{"formula": "TiZrO₄", "sg": "Pmn2₁, no. 31", "xc": "PBEsol", "volume [Å³ per atom]": 18.8}
{"formula": "tetragonal WSi₂", "sg": "I4/mmm, no. 139", "xc": "PBEsol", "volume [Å³ per atom]": 13.4, "observed": "volume 13.48 Å³/atom (diffraction)"}
{"formula": "In3AlN4", "sg": "Pm", "xc": "GFN1-xTB (tight binding)", "volume [Å³ per atom]": 16.1}
{"formula": "Li2TaNbO6", "sg": "C2", "xc": "SevenNet-0 (machine-learned potential)", "volume [Å³ per atom]": 12.5}
{"formula": "Hg₃CdTe₄", "sg": "P-43m, no. 215", "xc": "PBEsol", "volume [Å³ per atom]": 34.5}
{"formula": "ZrSnGeSiO8", "sg": "P-1", "xc": "rigid-ion Morse (force field)", "volume [Å³ per atom]": 10.5}
{"formula": "SnTiSrBaO₆", "sg": "I-4, no. 82", "xc": "PBEsol", "volume [Å³ per atom]": 12.9}
{"formula": "wurtzite CuCl", "xc": "r²SCAN", "volume [Å³ per atom]": 19.2, "observed": "volume 21.25 Å³/atom (diffraction)"}
{"formula": "NbWS4", "sg": "Pmma", "xc": "r2SCAN+D3(BJ)", "volume [Å³ per atom]": 18.7}
{"formula": "Na₂ClBr", "sg": "R-3m, no. 166", "xc": "r²SCAN", "volume [Å³ per atom]": 24.1}
{"formula": "In4Sb3N", "sg": "P-43m", "xc": "PBE", "volume [Å³ per atom]": 30.1}
{"formula": "In₂Sb₂Se₃Te₃", "sg": "Imm2, no. 44", "xc": "PET-OMat-S (machine-learned potential)", "volume [Å³ per atom]": 29.3}
{"formula": "Pb₃BiK₂", "sg": "R-3m, no. 166", "xc": "r²SCAN", "volume [Å³ per atom]": 35.6}
{"formula": "SnGe₂", "sg": "C2/m, no. 12", "xc": "GFN1-xTB (tight binding)", "volume [Å³ per atom]": 26.7}
{"formula": "WNb", "sg": "Pm, no. 6", "xc": "LDA", "volume [Å³ per atom]": 16.2}
{"formula": "Ba2HfZrSO5", "sg": "Imma", "xc": "PBE", "volume [Å³ per atom]": 16.7}
{"formula": "Nb₂SC", "sg": "Imm2, no. 44", "xc": "PET-MAD-S 1.6 (machine-learned potential)", "volume [Å³ per atom]": 13.5}
{"formula": "NbPt2", "sg": "Immm", "xc": "PBE", "volume [Å³ per atom]": 16.2, "observed": "volume 15.60 Å³/atom (diffraction)"}
{"formula": "luzonite-type Ga₃InAs₄", "xc": "PBEsol", "volume [Å³ per atom]": 24.0}
{"formula": "Ga₅InAs₂P₄", "sg": "P1, no. 1", "xc": "PBEsol", "volume [Å³ per atom]": 21.7}
{"formula": "Sn₂Ag₃Co₃", "sg": "Pmm2, no. 25", "xc": "PBEsol", "volume [Å³ per atom]": 15.4}
{"formula": "GaAl₃ZnCdO₈", "sg": "R3m, no. 160", "xc": "PBEsol", "volume [Å³ per atom]": 10.3}
{"formula": "RhNi2Al3", "sg": "C2/m", "xc": "MACE-MPA-0 (machine-learned potential)", "volume [Å³ per atom]": 12.7}
{"formula": "Ca₄F₆BrCl", "sg": "Pm, no. 6", "xc": "PBEsol", "volume [Å³ per atom]": 17.1}
{"formula": "Ti₂CN", "sg": "R-3m, no. 166", "xc": "LDA", "volume [Å³ per atom]": 9.4}
{"formula": "wurtzite MgTe", "sg": "P63mc", "xc": "r2SCAN+D3(BJ)-ATM", "volume [Å³ per atom]": 33.3, "observed": "volume 32.42 Å³/atom (diffraction)"}
{"formula": "MoWS₄", "sg": "Pm, no. 6", "xc": "PBE+D3(BJ)", "volume [Å³ per atom]": 17.3}
{"formula": "fcc Sn", "xc": "PBEsol", "volume [Å³ per atom]": 26.3, "observed": "Sn (I41/amd): volume 27.06 Å³/atom (298 K, diffraction)"}
{"formula": "NbP", "sg": "I4₁md, no. 109", "xc": "PBEsol", "volume [Å³ per atom]": 15.6}
{"formula": "CdMg₄O₅", "sg": "Immm, no. 71", "xc": "MACE-MPA-0 (machine-learned potential)", "volume [Å³ per atom]": 10.5}
{"formula": "TiZrSi₂", "sg": "Pmc2₁, no. 26", "xc": "PBEsol", "volume [Å³ per atom]": 16.0}
{"formula": "MoZrLiNaO₆", "sg": "R3, no. 146", "xc": "PBEsol", "volume [Å³ per atom]": 11.4}